Compound & Space group & lab value & Method & Volume [Å³/atom] \\
\hline
NaNb10O18 & P21/c & - & DFT (r2SCAN) & 12.2 \\
K2Cd2Te2S & C2/m & - & r2SCAN+rVV10 & 32.5 \\
LaFeCo3B & P6/mmm & - & DFT (r2SCAN) & 13.1 \\
CoPaUS4 & P-1 & - & DFT (r2SCAN) & 21.3 \\
PtAg2Zn5 & I4/mmm & - & DFT (r2SCAN) & 14.8 \\
Sc3Co6Si2 & Im-3m & - & DFT (r2SCAN) & 13.7 \\
Ag3Au8In2 & Cmmm & - & DFT (r2SCAN) & 20.1 \\
Ca2[B3O3(OH)6](OH)·3H2O & P-1 & volume 8.11 Å³/atom (diffraction) & DFT (r2SCAN) & 8.0 \\
AcI2F & R3m & - & r2SCAN+rVV10 & 33.6 \\
MgHf4In5 & P4/mmm & - & DFT (r2SCAN) & 21.5 \\
CaCuBi & F-43m & - & r2SCAN+rVV10 & 24.0 \\
TlCu2SnCl8 & P-1 & - & r2SCAN+rVV10 & 25.5 \\
BaPtAgBi2 & P4/nmm & - & r2SCAN+rVV10 & 27.3 \\
ordered Ag3Ta0.5Nb0.5S4 & P-4m2 & - & r2SCAN+rVV10 & 27.0 \\
Ba2Mg4GaSi3 & P-4m2 & - & DFT (r2SCAN) & 24.6 \\
CsKPbSe2 & C2/m & - & r2SCAN+rVV10 & 39.0 \\